Ta2Co2GaAs (space group I-42d) / r2SCAN meta-GGA / compression modulus 200 GPa
W3PoTe12O48 (space group P-1) / r2SCANh / calculated band-gap energy 2.63 eV
BiPdO2 (space group P21/m) / r2SCAN meta-GGA / V/N 16.1 Å³/atom
CrVO4-type InPO4 (space group Cmcm), (112) surface / r2SCAN+rVV10 / specific surface energy 0.86 J/m^2
InAg<sub>3</sub>Pt<sub>4</sub>(10-11) (space group R-3m), slab: large / r2SCAN meta-GGA / H<sub>2</sub>O adsorption energy (r2SCAN) -0.40 eV / NH<sub>3</sub> adsorption energy (r2SCAN) -0.76 eV / ΔE<sub>ad</sub>(H<sub>2</sub>O) − ΔE<sub>ad</sub>(NH<sub>3</sub>) from DFT with r²SCAN 0.36 eV
CsSbSe<sub>3</sub> (space group P2<sub>1</sub>) / r2SCAN+rVV10 / crystallographic density D<sub>x</sub> 4.64 g cm⁻³ / energy above the convex hull of competing phases 36 meV atom⁻¹ / cohesion energy 2.99 eV/atom
Al<sub>17</sub>ZnPt<sub>9</sub> (space group I-4m2) / r2SCAN meta-GGA / magnetic moment 0.00 Bohr magnetons per atom
NbSbO5 (space group Cc) / HSE06 hybrid DFT / calculated band-gap energy 4.15 eV
NbNi6As (space group Pm-3m) / r2SCAN meta-GGA / magnetic moment 0.00 Bohr magnetons per atom
LaTlSi<sub>2</sub>O<sub>6</sub>(11-1) (space group C2/c) / r2SCAN meta-GGA / specific surface energy 0.42 J/m^2
Ga<sub>4</sub>Zn<sub>4</sub>BaCs<sub>2</sub>Sb<sub>8</sub>O<sub>32</sub> (space group P-4) / HSE06 hybrid DFT / calculated band-gap energy 3.49 eV
RbMoReO7 (space group Cmc21), (130) surface / r2SCAN+U+rVV10 / specific surface energy 0.42 J/m^2
trigonal Cs17 Cu1 Pr18 S36 (space group P3m1) / HSEsol / formation enthalpy -2.00 eV/atom
Al<sub>5</sub>Ru<sub>8</sub>Ta<sub>3</sub> (space group I4/mmm) / r2SCAN meta-GGA / crystallographic density D<sub>x</sub> 10.86 g cm⁻³ / energy above the convex hull of competing phases 6 meV atom⁻¹ / cohesion energy 6.57 eV/atom / DOS at the Fermi level 0.36 per eV per atom
CdLu<sub>2</sub>Se<sub>4</sub> (space group Imma) / r2SCAN+rVV10 / modulus of rigidity 31 GPa / Young's modulus E 79 GPa
ZnCd<sub>2</sub>HgTe<sub>4</sub>(001) (space group P-4m2) / the study of adsorption in HSE06+D4 (starting from r2SCAN+rVV10's structures) / adsorption energy of oxygen from HSE06 with the D4 dispersion correction 2.28 eV / adsorption energy of sulfur from HSE06 with the D4 dispersion correction 0.71 eV / HSE06+D4 adsorption energy difference (O minus S) 1.58 eV
BeIr<sub>4</sub>Fe<sub>2</sub>Mg(102) (space group I4<sub>1</sub>/amd) / r2SCAN meta-GGA / specific surface energy 2.42 J/m^2
CoB (space group I4<sub>1</sub>/amd) / r2SCAN meta-GGA / modulus of rigidity 162 GPa / Young's modulus E 415 GPa
fergusonite NbLaO<sub>4</sub> / HSE06 hybrid DFT / calculated band-gap energy 5.36 eV [lab value: band gap 4.35 eV (monoclinic fergusonite, powder, UV-vis diffuse reflectance)]
Be<sub>2</sub>PCl (space group I-42d) / r2SCAN meta-GGA / magnetic moment 0.00 Bohr magnetons per atom
MoSeCl (space group F-43m) / r2SCAN+rVV10 / crystallographic density D<sub>x</sub> 5.67 g cm⁻³ / energy above the convex hull of competing phases 42 meV atom⁻¹ / cohesion energy 4.27 eV/atom
CuIr<sub>2</sub>B (space group P-6m2) / r2SCAN meta-GGA / magnetic moment 0.00 Bohr magnetons per atom
Li<sub>6</sub>O<sub>2</sub>Te (space group Fm-3m) / HSE06 hybrid DFT / V/N 14.0 Å³/atom
Ru<sub>3</sub>Y<sub>2</sub>Si<sub>3</sub> (space group P4/nmm) / r2SCAN meta-GGA / compression modulus 135 GPa